Simulation summary

At the PBE+D3(BJ) level, w-BN (P63mc) (+3% uniaxial strain along [0001], other dimensions held) shows an energy relative to the unstrained structure of 15.95 meV/atom and a uniaxial normal stress (compression negative) of 27.81 GPa.
According to DFT-PBEsol, monoclinic LiAgCO3 (Cc, #9) has an average electron effective mass of 0.67 m0.
According to AM05, tetragonal SnSi2Ge3 (I-4m2, #119) has a volume of 23.9 Å³/atom.
At the MACE-MPA-0 (machine-learned potential) level, monoclinic ordered Mg2Ge0.5Si0.5O4 (C2/m, #12) (remark: without LO-TO splitting) shows a highest Γ-point phonon frequency of 679 1/cm.
According to DFT-PBE, CaCu5 (F-43m) (on the lattice of CaAu5) has an average nearest-neighbour interatomic distance of 2.901 Å and a mean first-shell distance at the Cu site of 2.984 Å.
At the DFT-PBE level, tetragonal HfWCN (P4/mmm, #123) (remark: without LO-TO splitting) shows a highest Γ-point phonon frequency of 564 1/cm.
According to DFT-PBEsol, monoclinic V2O4Se (C2/m, #12) (at a pressure of 6 GPa) has a cell length a of 8.226 Å, a cell length b of 6.797 Å, a lattice parameter c of 5.320 Å, a calculated density of 3.459 g/cm^3, an average nearest-neighbour interatomic distance of 1.839 Å and a ⟨dNN⟩ (V site, 4-fold coordination) of 1.756 Å.
At the DFT-PBE level, orthorhombic ordered Zr0.5Ti0.5H (Pmmm, #47) ((010) biaxial strain, ε = -2%) shows a d_max from Ti to its first coordination shell of 1.872 Å and a lattice strain perpendicular to the (010) planes of 1.960 %.
According to revPBE, orthorhombic ordered Sn0.5Ge0.25Si0.25 (I212121, #24) has a volume of 29.7 Å³/atom.
According to DFT-PBE, orthorhombic WTa3N2 (Imm2, #44) has a volume of 13.0 Å³/atom.
At the DFT (r2SCAN) level, monoclinic ZrWN (Cm, #8) shows a calculated density of 11.60 g/cm^3, an average nearest-neighbour interatomic distance of 2.128 Å, a cell length a of 5.362 Å, a cell length b of 9.234 Å, a lattice parameter c of 5.014 Å and an angle between the a and c axes of the conventional cell of 90.09 degrees.
At the DFT-PBEsol level, orthorhombic YNbCoAu (Amm2, #38) shows a formation energy from the elements of -0.16 eV/atom.
According to rVV10, tetragonal Ge3HfSn2O9 (P4mm, #99) has a calculated density of 6.181 g/cm^3, an average nearest-neighbour interatomic distance of 2.087 Å, a cell length a of 4.057 Å, a lattice parameter c of 12.69 Å and a mean first-shell distance at the Sn site of 1.971 Å.
According to DFT-PBEsol, SnGeSiO6 (P2) has an average electron effective mass of 0.50 m0.
At the optB86b-vdW level, cubic Pt (Fm-3m, #225) shows a DOS at the Fermi level of 2.034 states/eV per atom, an average Fermi velocity of 3.959 10⁵ m/s, a polycrystalline shear modulus in the Voigt-Reuss-Hill approximation of 59.99 GPa, a Young's modulus E in the Hill approximation of 167.5 GPa, a second-order elastic constant C11 of 329.8 GPa and a second-order elastic constant C12 of 237.5 GPa. In experiments on it, the shear modulus is 61 GPa (fcc, commercial purity), the Young's modulus is 167 GPa (thin rod), the C11 is 348.7 GPa (single crystal, 300 K, inelastic X-ray scattering) and the C12 is 250.7 GPa (single crystal, 300 K).
According to GFN1-xTB (tight binding), Ga3AlAs4 (P3m1) has a lowest optical phonon frequency at Γ (imaginary shown as negative) of 39.46 1/cm.